Computed values

Cu3Co [Cmmm, orthorhombic]
functional: DFT (PBEsol)
ΔHf: 0.1 eV/atom

ordered Sc0.75In0.25N [Pm-3m, cubic], at 5 GPa
functional: DFT (r2SCAN)
lowest ω_opt(Γ) (< 0 if imaginary): 169.1 cm-1

ordered Hf0.25Ti0.75O2 [Pm, monoclinic], -1% biaxial strain in the (001) plane
functional: DFT (PBE)
electron band mass: 1.91 m_e

orthorhombic tridymite (SiO2) [C2221], -1% biaxial strain in the (001) plane
functional: DFT (r2SCAN)
volume per atom: 15 Å^3/atom
measured: unstrained SiO2 (C2221): volume = 15.08 Å³/atom (diffraction)

YRbS2 [R-3m, rhombohedral], +1% biaxial strain in the (11-20) plane
functional: DFT (PBEsol)
lowest ω_opt(Γ) (< 0 if imaginary): 74.88 cm-1

Pd [Fm-3m]
functional: GFN1-xTB (tight binding)
volume per atom: 16 Å^3/atom
measured: volume = 14.71 Å³/atom (diffraction)

ZrCaSi2 [Amm2, orthorhombic]
functional: DFT (PBEsol)
electronic density of states at the Fermi level N(EF): 0.473 states/eV per atom
Fermi-surface average of vF: 4.101 10⁵ m/s

BiSb3Te6 [R3m], +1.2% uniaxial strain along [1-100]
functional: PET-MAD-S 1.6+D3(BJ) (machine-learned potential)
elastic strain energy: 0.560 meV/atom
applied uniaxial stress (σ > 0 for tension): 0.468 GPa

V3Ti5Si8 [Cmmm, orthorhombic], +3% uniaxial strain along [001]
functional: DFT (r2SCAN)
volume per atom: 14 Å^3/atom

PbSi5C5Sn [P3m1]
functional: DFT (PBEsol)
crystal density: 5.241 g cm⁻³
nearest-neighbor distance averaged over all atoms: 1.983 Å
a: 3.165 Å
lattice parameter c: 19.23 Å
mean bond length between the Pb site and its 4 nearest neighbours: 3.072 Å

SnSSe, sheet, +1.5% biaxial strain in its plane
functional: DFT (PBE)
elastic strain energy: 4.301 meV/atom
average in-plane stress σ2D (+ tensile, − compressive): 1.103 N/m

Al8Mn4Zr [I4/mmm, tetragonal], at 2 GPa
functional: DFT (r2SCAN)
volumetric change: -1.227 %